Computed values

Ag1 F6 S1 (Fm-3m) was studied in hybrid DFT (HSE06), where its V/N equals 18.1 Å^3/atom. Within hybrid DFT (HSE06), As1 Pd5 Tl1 (P4/mmm) is found to have a V/N of 16.4 Å^3/atom. Ru1 Sn2 (I4/mcm) was studied in TM, where its V/N equals 19.2 Å^3/atom. Experiment gives it a volume of 19.37 Å³/atom (diffraction). Within vdW-DF2, As1 Cs3 Cu2 P1 Rb1 (Pm) is found to have a V/N of 36.1 Å^3/atom.